{"formula": "RuFe₂Pd", "sg": "P4/mmm, No. 123", "case": "-2.4% isotropic strain within the (001) plane", "xc": "PBE", "remark": "doubtful", "volume [Å3/atom]": 13.5}
{"formula": "rhombohedral elemental antimony", "sg": "R3̄m, No. 166", "case": "uniaxially strained by +1.5% along [0001]", "xc": "r²SCAN", "remark": "doubtful: the k-mesh, or the interpolation on it, may be too coarse", "mean density of states in a window of roughly ±0.2 eV centred on EF [states/eV per atom]": 0.062}
{"formula": "Na2CO3", "sg": "C2/m", "case": "+3% biaxial strain in the (001) plane", "xc": "mBJ", "calculated E_gap [eV]": 7.56}
{"formula": "ordered Ga₀.₅Al₀.₅As", "sg": "P3m1, No. 156", "xc": "HSE06@PBE", "calculated E_gap [eV]": 1.46}
{"formula": "HfZrTi₂O₈", "sg": "Cmm2, No. 35", "case": "uniaxially strained by -1% along [100]", "xc": "HSE06", "calculated min. direct gap [eV]": 4.033}
{"formula": "Mn2CoFe", "sg": "P4/mmm", "xc": "TPSS", "magnetic moment [Bohr magnetons per atom]": 1.77}
{"formula": "Ni₃SO₆", "sg": "R3, No. 146", "case": "-0.75% isotropic strain within the (0001) plane", "xc": "PBE", "remark": "not the ground state", "magnetic moment [Bohr magnetons per atom]": 0.60}
{"formula": "BiSc₂InN₄", "sg": "P4/mmm, No. 123", "xc": "r²SCAN", "calculated E_gap [eV]": 0.00}
{"formula": "LaYCr₂O₆", "sg": "R3, No. 146", "case": "uniaxially strained by -1% along [0001]", "xc": "PBE", "average lateral strain [%]": 0.458}
{"formula": "ordered In₀.₅Al₀.₅P", "sg": "P3m1, No. 156", "case": "uniaxially strained by +2% along [11̄00]", "xc": "PBEsol", "unit cell dimension a [Å]": 4.063, "cell parameter along the c axis [Å]": 19.60, "theoretical density [g/cm^3]": 3.672, "average nearest-neighbor distance [Å]": 2.430, "shortest In–X distance (X in the first shell) [Å]": 2.502, "distance from In to its farthest first-shell neighbor [Å]": 2.548}
{"formula": "ordered AlAs₀.₅Sb₀.₅", "sg": "R3m, No. 160", "xc": "revPBE+D3(BJ)", "C13 [GPa]": 34.01, "C33 [GPa]": 130.4, "C44 [GPa]": 31.70}
{"formula": "cinnabar (mercuric sulfide)", "sg": "P3₂21, No. 154", "xc": "rev-vdW-DF2", "volume [Å3/atom]": 24.1, "observed": "volume 23.55 Å³/atom (diffraction)"}